First-principles data

Formula  Symmetry  Case  experiment  Theory  Remark  Result
Al3PAs2  Cmc21  -  -  HSE06  -  calculated smallest direct gap 2.755 eV
ordered MoSe1.6Te0.4  Cm, monoclinic  two-dimensional crystal, 2-layer slab  -  r²SCAN  -  calculated smallest direct gap 1.418 eV
RbNa2Bi  Pmmn  (010) surface, 10.8 Å film  -  vdW-DF  -  calculated smallest direct gap 0.222 eV
Al2Te3  Cc, monoclinic  -  Al2Te3 (hexagonal, P63mc): band gap = 2.2 eV  HSE06  -  calculated smallest direct gap 2.313 eV
Mo2Se3Te  P2/m  sheet, 2 layers  Mo2Se3Te (alloy, P63/mmc): optical gap = 1.42 eV (1 layer, photoluminescence peak)  r2SCAN+D3(BJ)  -  calculated smallest direct gap 1.386 eV
α-cristobalite SiO2  -  (001) surface, d_slab = 8.8 Å  bulk SiO2 (P42/mnm): optical gap = 8.75 eV (single crystal, 290 K, optical absorption threshold)  GW (G₀W₀@r2SCAN)  -  calculated smallest direct gap 7.786 eV
ScSbSeTe2  C2/m, monoclinic  -  -  HISS+SOC  -  calculated smallest direct gap 1.567 eV; hole mass (harmonic mean over directions) 0.404 m_e
Ga5PSb4  Imm2  (100) surface, 8.5 Å film  -  r²SCAN  -  calculated smallest direct gap 1.004 eV
Pb2SeO4F2  C2/c, monoclinic  -  -  HSE06  -  calculated smallest direct gap 4.995 eV
Al2GaP2Sb  Cm, monoclinic  (010) surface, d_slab = 8.0 Å  -  HSE06  -  calculated smallest direct gap 1.987 eV
GaCs3F6  R-3, rhombohedral  -  -  r²SCAN  -  calculated smallest direct gap 7.085 eV
NaAg2TlSe2  P-3m1  (11-20) surface, 6.7 Å film  -  HSE06  -  calculated smallest direct gap 1.543 eV
Mg3S2Se  Immm  (100) surface, 9.3 Å film  -  GW (G₀W₀@PBEsol)  -  calculated smallest direct gap 2.810 eV
Mo4WS4Se6  Cm, monoclinic  -  -  HSE12  -  calculated smallest direct gap 2.179 eV; hole mass (harmonic mean over directions) 0.747 m_e
HgLiRbF6  P312, trigonal  (11-20) surface, d_slab = 5.4 Å  -  r²SCAN  -  calculated smallest direct gap 0.907 eV
NaRb2P  P63/mmc, hexagonal  -  -  PBEsol+D3  -  calculated smallest direct gap 0.243 eV
ZnFrAs  P-6m2, hexagonal  (11-20) surface, d_slab = 10.6 Å  -  r2SCAN+SOC  -  calculated smallest direct gap 1.218 eV
Ca2MgS3  Immm  (100) surface, 11.6 Å film  -  LDA  -  calculated smallest direct gap 1.696 eV
CdCu2SiSSe3  Cm, monoclinic  (010) surface, d_slab = 8.0 Å  -  N12-SX  -  calculated smallest direct gap 2.244 eV
Li2KAs  Pmmn, orthorhombic  (100) surface, d_slab = 8.9 Å  -  PBEsol+D3(BJ)  -  calculated smallest direct gap 1.163 eV
CaHSBr  P63mc  -  -  r²SCAN  -  calculated smallest direct gap 4.773 eV
Rh2O3  Pbcn  -  Rh2O3 (III, Pbca): band gap = 1.2 eV  HSE06  -  calculated smallest direct gap 2.542 eV
AuRbC2  P4/mmm, tetragonal  (110) surface, d_slab = 9.5 Å  -  HSE06  -  calculated smallest direct gap 3.019 eV
CdCsAs  P4/nmm, tetragonal  (100) surface, d_slab = 11.5 Å  -  HISS  -  calculated smallest direct gap 1.041 eV
CdI2-type CaI2  -  two-dimensional crystal, 4-layer slab  -  MGGAC  -  calculated smallest direct gap 5.282 eV
Cd6SSe4Te  C2, monoclinic  (100) surface, d_slab = 6.5 Å  -  r²SCAN  -  calculated smallest direct gap 1.879 eV
IrLaO4  P21/c, monoclinic  (001) surface, d_slab = 7.4 Å  -  r²SCAN  doubtful: the gap is so narrow that the bands may be crossed or inverted  calculated smallest direct gap 0.134 eV
Ag2Ca3F8  P2/m, monoclinic  (100) surface, d_slab = 13.3 Å  -  vdW-DF3-opt1  -  calculated smallest direct gap 2.040 eV
HfTl2Se3  P21/m, monoclinic  (010) surface, d_slab = 5.9 Å  -  EV93  -  calculated smallest direct gap 1.723 eV
ScInS2  P63/mmc  (11-20) surface, 9.2 Å film  -  HSE06  -  calculated smallest direct gap 1.894 eV
AgScTe2O8  Cmmm, orthorhombic  -  -  HSE06  -  calculated smallest direct gap 0.841 eV
TlNa2As  P21/m, monoclinic  -  -  HISS+SOC  -  calculated smallest direct gap 0.723 eV